Calculated properties

Calculations on Sc$_2$InYN$_4$ (scandium indium yttrium nitride) (P2/m) with SG4 yield a volume of 12 Å³ per atom.
Calculations on ordered HgS$_{0.25}$Se$_{0.5}$Te$_{0.25}$ (R3m) with DFT (PBEsol) yield a volume of 29 Å³ per atom.
With r2SCAN+D3(BJ), we obtain for GaAl$_3$N$_3$P (Amm2) (external pressure of 3 GPa) a volume of 13 Å³ per atom.
With DFT (PBEsol), we obtain for GaAl$_2$N$_2$P (P3m1) a volume of 14 Å³ per atom.
Calculations on SrTlClBr$_2$ (P2$_1$/m) with PET-OMAD-S (machine-learned potential) yield a volume of 33 Å³ per atom.
With PET-OMat-S (machine-learned potential), we obtain for Mg3SSe2 (Immm) (-2% biaxial strain in the (001) plane) a volume of 19 Å³ per atom.
With PET-OMat-S (machine-learned potential), we obtain for intermetallic MoAl$_3$ (P4/mmm) a volume of 16 Å³ per atom. Experiment gives MoAl3 (Cm) a volume of 15.11 Å³/atom (diffraction).
Calculations on intermetallic HfIrCu$_2$ (P4/mmm) with DFT (r2SCAN) yield a volume of 14 Å³ per atom.